Calculated properties

Zr₂Mn₄Fe₃C₃ (C2/c, no. 15) by r2SCAN → ΔH_f -0.23 eV/atom
LaYGaSi (Amm2, no. 38) by r2SCAN → unscreened plasma frequency 2.87 eV, root-mean-square Fermi velocity 3.93 ×10⁵ m/s, ρλ 25.1 ×10⁻¹⁶ Ω m², minimum unscreened plasma frequency 2.01 eV, maximum plasma frequency 3.84 eV, resistivity–mean free path product along the best axis 15.6 ×10⁻¹⁶ Ω m²
Nb₄BSe₅ (C2/m, no. 12) by r2SCAN → C11 131 GPa, C12 21.6 GPa, C13 23.7 GPa, C22 203 GPa, C23 53.0 GPa, C33 152 GPa
KCu₂CrCl₈ (P1̄, no. 2) by r2SCAN+U+rVV10 → electron effective mass 13.00 m_0
Ni₁₄IrZn (Amm2, no. 38) by r2SCAN → average Bader charge of Ni 0.02 e, average Bader charge of Ir -0.65 e, average Bader charge of Zn 0.41 e
TlAgGeBr₄ (P2₁/m, no. 11) by r2SCAN+rVV10 → main component V_zz of the EFG tensor at Tl -7.19 ×10²¹ V/m², EFG asymmetry parameter η at the Tl site 0.45, main component V_zz of the EFG tensor at Ag -10.1 ×10²¹ V/m², EFG asymmetry parameter η at the Ag site 0.09, main component V_zz of the EFG tensor at Ge -7.63 ×10²¹ V/m², EFG asymmetry parameter η at the Ge site 0.34
Sr₃IrIn₃Ge₂ (P6̄2m, no. 189) by r2SCAN → electron occupation of the 4s subshell per germanium atom 1.5, occupied Ge 4s band center relative to the Fermi level -7.89 eV, electron occupation of the 4p subshell per germanium atom 3.5, occupied Ge 4p band center relative to the Fermi level -1.62 eV
Mg7Ag2Au2 (Imm2) by r2SCAN → D(E_F) with spin-orbit interaction 0.30 per eV per atom
ordered Mg₀.₇₅Cd₀.₂₅Te (P4̄m2, no. 115) by r2SCAN+rVV10 → electron density-of-states effective mass 0.19 m_0, N_C (300 K) 2e+18 cm⁻³, spacing of the two lowest CBs 0.53 eV, effective mass of holes 0.93 m_0, hole density-of-states effective mass 2.3 m_0, hole effective density of states (Nv) at 300 K 8.8e+19 cm⁻³
TiCrRhGa (F-43m) by HSE06 → theoretical E_g (one spin channel) 1.47 eV
Sr₂AuSb₂ (C2/m, no. 12) by r2SCAN+rVV10 → ΔH_f -0.99 eV/atom
Ba₁₀TiRu₄O₂₀ (Fmm2, no. 42) by r2SCAN → C11 212 GPa, C12 71.9 GPa, C13 68.7 GPa, C22 189 GPa, C23 71.8 GPa, C33 208 GPa
ordered Mg₀.₅Zn₀.₅S (Cm, no. 8) by r2SCAN → pressure coefficient of the band gap dE_g/dP 68.2 meV/GPa, theoretical V(dE_g/dV) -4.66 eV, theoretical direct band gap deformation potential ∂E_g,dir/∂ln V -4.66 eV, B 68.3 GPa
ScPd₇As₂ (I4/mmm, no. 139) by r2SCAN → average Bader charge of Sc 1.69 e, average Bader charge of Pd -0.28 e, average Bader charge of As 0.13 e
MgAl₂TeO₆ (C2/c, no. 15) by r2SCAN → electron occupation of the 3p subshell per aluminum atom 0.7, band center ε_3p − E_VBM of occupied Al states -3.99 eV, electron occupation of the 5s subshell per tellurium atom 1.5, band center ε_5s − E_VBM of occupied Te states -8.37 eV, electron occupation of the 5p subshell per tellurium atom 1.8, band center ε_5p − E_VBM of occupied Te states -5.03 eV
CoTa2O6 (P42/mnm) by r2SCAN+U → main component V_zz of the EFG tensor at Co -9.23 ×10²¹ V/m², EFG asymmetry parameter η at the Co site 0.16, abs(C_Q) for Co 93.7 MHz, highest-frequency Co NQR line 20.0 MHz, main component V_zz of the EFG tensor at Ta 8.04 ×10²¹ V/m², EFG asymmetry parameter η at the Ta site 0.68
VCr2Si6 (C222) by r2SCAN → C11 417 GPa, C12 63.3 GPa, C13 101 GPa, C22 433 GPa, C23 96.6 GPa, C33 460 GPa
Na3POSe3 (Cmc21) by r2SCAN → effective hole mass parallel to b 1.7 m_0, hole effective mass along a 3.0 m_0, hole effective mass along the c axis 11 m_0
Ta₂Rh₂Au (P4/mbm, no. 127) by r2SCAN → real part of the dielectric constant at a wavelength of 633 nm 5.4, absorptive part ε_2 of the complex permittivity for 633 nm light 18
CaAgAs (P2₁/m, no. 11) by r2SCAN → volume 21.4 Å³/atom [experiment: CaAgAs (P-62m): volume 21.32 Å³/atom (diffraction)]
Na₃ZrV₂Se₆ (C2/m, no. 12) by r2SCAN → electron density-of-states effective mass 17 m_0, N_C (300 K) 1.8e+21 cm⁻³, separation between the lowest conduction band and the next one of the same spin 0.79 eV, effective mass of holes 2.7 m_0, hole density-of-states effective mass 3.5 m_0, hole effective density of states (Nv) at 300 K 1.6e+20 cm⁻³
Rh₃PtSi₂ (Pmc2₁, no. 26) by r2SCAN → imaginary dielectric function ε_2 (interband only) at 0.5 eV 71, imaginary dielectric function ε_2 (interband only) at 0.75 eV 51, imaginary dielectric function ε_2 (interband only) at 1 eV 39, imaginary dielectric function ε_2 (interband only) at 1.25 eV 39, imaginary dielectric function ε_2 (interband only) at 1.5 eV 25, imaginary dielectric function ε_2 (interband only) at 2 eV 20
Hf₄GeP (P4/mcc, no. 124) by r2SCAN → unscreened Drude plasma energy 3.79 eV, lowest bare plasma energy over all polarisations 2.24 eV, lowest-energy plasmon 18.97 eV, solar absorptivity of the opaque material 46 %, fraction of daylight transmitted by a 10-nm-thick film 24 %, width of the hyperbolic region 0.00 eV
SrYScTe₄ (P2/m, no. 10) by r2SCAN+rVV10 → electron density-of-states effective mass 0.74 m_0, N_C (300 K) 1.6e+19 cm⁻³, spacing of the two lowest CBs 0.84 eV, effective mass of holes 0.37 m_0, hole density-of-states effective mass 0.45 m_0, hole effective density of states (Nv) at 300 K 7.5e+18 cm⁻³